We ran HSEsol on a freestanding sheet of NaBiAsBr (R3m) (2-layer stack) (remark: doubtful: the step to a band edge, which was taken from another method's bands, may not hold here) and found that its theoretical band gap is 0.00 eV.

When the (100) facet of tetragonal SrHfO3 (8.6 Å thin film) is calculated with DFT (PBEsol) (remark: doubtful), the theoretical smallest direct gap is 3.685 eV. In the lab, SrHfO3 (Pnma) shows a band gap of 6.1 eV (film, spectroscopic ellipsometry).

When Si at the Ge position (site 2 of 2) in Ge2SbAsTe5 (P3m1) (site fraction 1/8) is calculated with rev-vdW-DF2, the lattice constant a is 4.200 Å, the lattice constant c is 16.90 Å, the mean distance from the doped site to its 6 nearest neighbours is 2.928 Å and the change in volume per atom is -0.375 %.

We ran DFT (r2SCAN) on the (100) facet of PdNiGe2 (Pmn21) (5.3 Å thin film) and found that its surface energy is 1.27 J/m².

When a freestanding sheet of PbF4 (I4/mmm) (thickness 1 layer) is calculated with DFT-LDA, the ionization potential is 10.63 eV.

We ran DFT-LDA on a neutral Ir vacancy in cubic Laves phase SrIr2 (24-atom host supercell) and found that its density of states within about 0.4 eV of the Fermi level is 0.946 states/eV per atom.

We ran DFT (PBE) on the (11-20) facet of Nb2WCN2 (P3m1) (8.8 Å thin film) and found that its work function is 4.23 eV.

When KF (Fm-3m) is calculated with DFT (PBEsol), the volume is 18.7 Å³ per atom. As measured, it has a volume of 19.11 Å³/atom (diffraction).

When a freestanding sheet of tetradymite-type Bi2Te2Se (thickness 1 layer) is calculated with PBE+D3(BJ), the hole mass (harmonic mean over directions) is 0.337 m_e.

We ran DFT (PBE) on the (010) facet of TaWSi4 (Cmmm) (15.9 Å thin film) and found that its work function is 4.35 eV.

When ordered Al0.75Ga0.25Sb (P-43m) is calculated with DFT (PBE), the energy of formation is -0.16 eV per atom.

We ran optB88-vdW on PtSSe (P2/m) and found that its density of states within about 0.4 eV of the Fermi level is 0.182 states/eV per atom.

We ran r2SCAN+D3(BJ) on a freestanding sheet of HfSnSe4 (P2/m) (3-layer stack) and found that its cleavage energy is 0.31 J/m².

When Sn2PtSSe5 (Cm) is calculated with DFT-LDA, the theoretical band gap is 0.83 eV.

When a freestanding sheet of GeBiSbTe4 (C2/m) (thickness 1 layer) is calculated with rev-vdW-DF2, the energy of formation is -0.11 eV per atom.

When ScZnInO4 (R3m) is calculated with DFT (PBEsol), the lattice constant a is 3.395 Å, the lattice constant c is 26.38 Å, the density is 5.471 g/cm³, the mean distance to the nearest neighbour is 2.025 Å and the mean distance from In to its 6 nearest neighbours is 2.218 Å.

We ran PBE+D3(BJ) on a freestanding sheet of HfS2 (P63mc) (2-layer stack) and found that its electron affinity is 5.17 eV.

When As at the S position (site 3 of 3) in NbWS3Se (P3m1) (8.33% As substitution) is calculated with optB86b-vdW (remark: doubtful), the density of states within about 0.4 eV of the Fermi level is 0.495 states/eV per atom.

When the (110) facet of Cu4OS (P-43m) (9.6 Å thin film) is calculated with hybrid DFT (HSE06) (remark: doubtful: the step to a band edge, which was taken from another method's bands, may not hold here), the theoretical band gap is 0.87 eV.

We ran revPBE on the (110) surface of Fe (Fm-3m) (10.8 Å film) (remark: doubtful) and found that its density of states within about 0.2 eV of the Fermi level is 1.792 states/eV per atom.

We ran DFT (r2SCAN) on the (11-20) facet of Li3LaCSe (P3m1) (10.1 Å thin film) and found that its ionization potential is 2.92 eV.

When Al3GaTeSeS2 (P1) is calculated with SevenNet-l3i5 (machine-learned potential), the shear modulus (Hill average) is 14.71 GPa, the Young's modulus (Hill average) is 38.32 GPa, the highest zone-centre vibration of the computed cell is 414.5 cm⁻¹, the energy of mixing from Al4TeSeS2 and Ga4TeSeS2 in the Pm structure is -8.864 meV/atom, the Poisson's ratio (Hill average) is 0.303 and the longitudinal speed of sound in a polycrystal is 3.990 km/s.

We ran DFT-LDA on the (010) facet of Fe2SbAsS2 (Pc) (5.8 Å thin film) (remark: doubtful) and found that its ionization potential is 4.86 eV.

We ran BLYP on the (110) surface of HfTaC2 (P4/mmm) (9.1 Å film) and found that its work function is 2.92 eV.